Simulation summary

Within hybrid DFT (HSE06), NaSbO2 (C2/c) is found to have a calculated band gap of 2.66 eV.
CsLuO2 (R-3m) was studied in r2SCAN+rVV10, where its formation energy equals -2.95 eV per atom.
Within DFT (PBEsol), a neutral vacant N site (Va_N) in Hf3N4 (hafnium(IV) nitride) (#74) (at the N-rich extreme) is found to have an energy of formation of 3.13 eV.
cristobalite-type BAsO4 (I-4) was studied in DFT (r2SCAN), where its magnetic moment per atom equals 0.00 μB/atom.
LiNb4O8 (P-1) was studied in DFT (r2SCAN), where its formation energy equals -2.65 eV per atom.
Within hybrid DFT (HSE06), GaAgLi2SiS5 (#4) is found to have a calculated E_g^dir of 3.69 eV, a calculated density of 3.09 g/cm^3 and an energy relative to the most stable decomposition products of -2 meV per atom.
Pb2MnO4 (P42/mbc) (compare: mixture) was studied in RPBE against the same mixture relaxed again, where its RPBE reaction energy for formation from the competing phases equals 70 meV per atom.
barium telluride (Ba4Te3) (#166) was studied in r2SCAN+rVV10, where its calculated density equals 4.59 g/cm^3, its crystal binding energy relative to isolated atoms equals 4.11 eV per atom and its total DOS at the Fermi energy equals 0.536 per eV per atom.
Within DFT (r2SCAN), TaTi2Y2RbO10 (#14) is found to have a formation energy of -3.38 eV per atom.
Within DFT (r2SCAN), ScInB2O6 (#148) is found to have a shear modulus of 82 GPa and an elastic modulus (E) of 214 GPa.
TlGaTe2 (thallium gallium telluride) (#15) was studied in hybrid DFT (HSE06), where its formation energy equals -0.45 eV per atom.
K3Si2C12 (#164) was studied in DFT (r2SCAN), where its calculated density equals 2.09 g/cm^3, its energy relative to the most stable decomposition products equals 76 meV per atom, its crystal binding energy relative to isolated atoms equals 6.10 eV per atom and its total DOS at the Fermi energy equals 0.26 per eV per atom.
Within hybrid DFT (HSE06), InTe (indium monotelluride) (#194) is found to have a calculated band gap of 1.07 eV. As measured, InTe (P63/mmc) has a band gap of 1.8 eV (film, 2 layers, scanning tunnelling spectroscopy).
TiO(NO3)2 (titanyl nitrate) (#44) was studied in r2SCAN+U+rVV10, where its calculated density equals 2.16 g/cm^3.
CrB-type scandium monosilicide was studied in DFT (PBEsol), where its formation energy equals -0.91 eV per atom.
The (010) surface of LiFeO2 (Cmc21) was studied in DFT (r2SCAN), where its surface energy equals 1.40 J/m².